Volume, by material and method

URh2Si2 (I4/mmm)
- calculated, GGA-PBE: 16.3 Å³/atom
- calculated, r2SCAN meta-GGA: 16.43 Å³/atom
- calculated, GGA-PBEsol: 15.7 Å³/atom
- experiment: 16.10 Å³/atom (diffraction)

K2PtF6 (P-3m1)
- calculated, DFT-LDA: 13.2 Å³/atom
- calculated, GGA-PBEsol: 14.8 Å³/atom
- calculated, GGA-PBE: 16.08 Å³/atom
- experiment: 14.81 Å³/atom (diffraction)

AgC6N5H4 (P-1)
- calculated, r2SCAN+rVV10: 10.3 Å³/atom
- experiment: 11.02 Å³/atom (298 K, diffraction)

Na3BP2 (P21/c)
- calculated, HSE06+D3: 21.54 Å³/atom
- calculated, r2SCAN meta-GGA: 22.81 Å³/atom
- calculated, r2SCAN+rVV10: 22.47 Å³/atom
- experiment: 23.12 Å³/atom (diffraction)

Li3Hg (Fm-3m)
- calculated, r2SCAN meta-GGA: 17.2 Å³/atom
- calculated, GGA-PBE: 17.5 Å³/atom
- calculated, GGA-PBEsol: 17.09 Å³/atom
- experiment: 17.65 Å³/atom (diffraction)

C9H5ClN2OS (P-1)
- calculated, r2SCAN+rVV10: 11.72 Å³/atom
- experiment: 12.66 Å³/atom (diffraction)

K2SnCl6 (Fm-3m)
- calculated, PW91: 29.75 Å³/atom
- calculated, DFT-LDA: 24.75 Å³/atom
- calculated, SevenNet-l3i5 (machine-learned potential): 29.82 Å³/atom
- experiment: 27.64 Å³/atom (diffraction)
- experiment: 27.45 Å³/atom (diffraction)

BaGa2Si2O8 (C2/c)
- calculated, PBE0: 14.86 Å³/atom
- calculated, GGA-PBE: 15.26 Å³/atom
- calculated, GGA-PBEsol: 14.73 Å³/atom
- experiment: 14.71 Å³/atom (diffraction)